Computed values

Q: What does DFT-PBEsol give for rhombohedral BaAl₂ZrO₆ (#155) (at 6 GPa)?
A: The relative volume variation is -3.161 %.

Task: estimate the PBE0@PBE result for SnSSe (C2/m).
Answer: calculated energy band gap 2.07 eV
When SnSSe (alloy, P-3m1) is measured, the band gap is 1.59 eV (nanostructure, diffuse reflectance).

Q: What does DFT-HSE06 give for Sn (Fd-3m) (at 8 GPa)?
A: The calculated minimum direct band gap is 0.901 eV.
As measured, Sn (α, Fd-3m) at ambient pressure has a band gap of 0.0 eV (0 K).

Q: What does PET-OMAD-S+D3(BJ) (machine-learned potential) give for GaB2AsSb2 (Imm2)?
A: The elastic Debye temperature θ_D is 383.5 K.

Q: What does PET-OMat-S (machine-learned potential) give for NbCo2 (Fd-3m) (+1% biaxial strain in the (111) plane)?
A: The volume per atom is 12.8 Å³/atom.
Experimentally, unstrained NbCo2 (Fd-3m) has a volume of 12.95 Å³/atom (diffraction).

Task: estimate the DFT-r2SCAN result for orthorhombic zinc tin nitride (#46) (remark: doubtful).
Answer: DOS within ~0.2 eV of E_F 0.022 states/eV per atom

Q: What does DFT-PBEsol give for perovskite RbMnF3 (Pm-3m)?
A: The B_0 is 69 GPa.
In the lab, it shows a bulk modulus of 67.5 GPa (adiabatic).

Task: estimate the DFT-HSE06 result for monoclinic MgZnTi₂O₆ (#15).
Answer: calculated energy band gap 5.26 eV

Task: estimate the DFT-PBEsol result for cubic neodymium orthoferrite (#221) (at 15 GPa) (remark: not the ground state).
Answer: DOS within ~0.2 eV of E_F 1.677 states/eV per atom, spin polarization near the Fermi level 56.40 % and highest spin moment of any atom 2.988 μB
As measured, NdFeO3 (Pnma) at ambient pressure has an ordered moment of 4.57 μB (for Fe, 43 K, neutron powder diffraction).

Q: What does SevenNet-0 (machine-learned potential) give for tetragonal CuAgIn₅Sn (#99) (at 0.5 GPa)?
A: The volume per atom is 23.4 Å³/atom.

Q: What does DFT-PBEsol give for Hf2SnGeO8 (Cmmm) (+0.5% biaxial strain in the (001) plane)?
A: The lowest zone-centre optic mode frequency (negative when imaginary) is 84.86 cm-1, the ε_∞ (isotropic average) is 4.616 and the static refractive index n(0) averaged over directions is 2.148.

Task: estimate the DFT-PBE result for monoclinic Ag₇In₃ (#5).
Answer: a-axis lattice constant 10.21 Å, b lattice parameter 5.195 Å, lattice constant c 7.888 Å, theoretical density 9.429 g cm⁻³, average nearest-neighbor distance 2.950 Å and ∠(a, c) of the conventional cell 112.2 deg